Calculated properties

MACE-MPA-0 (machine-learned potential) run on Cu2CdSnSeTe3 in Aem2, #39 finished: transverse wave speed cT in a polycrystalline solid = 1.638 km s⁻¹, Debye temperature ΘD from the average sound velocity = 176.7 K
AM05 run on Sr4AuZn3 in Pmm2, -3% biaxial strain in the (001) plane finished: D(E) averaged from about 0.2 eV below to about 0.2 eV above EF = 0.742 states/eV per atom
HSE06+D3(BJ) run on C12H4I4O2S4 in P-1, #2, pressurized to 3 GPa finished: V/N = 14.4 Å³ per atom [experiment: C12H4I4O2S4 (P-1) at ambient pressure: volume = 17.76 Å³/atom (300 K, diffraction)]
DFT (r2SCAN) run on γ-ZrH, under biaxial strain of +1.6% in the (001) plane, other dimensions fixed finished: mean distance to the closest neighbouring atom = 2.066 Å, shortest Zr–neighbor distance in the first coordination shell = 2.066 Å, maximum distance from Zr to its first-shell neighbors = 2.066 Å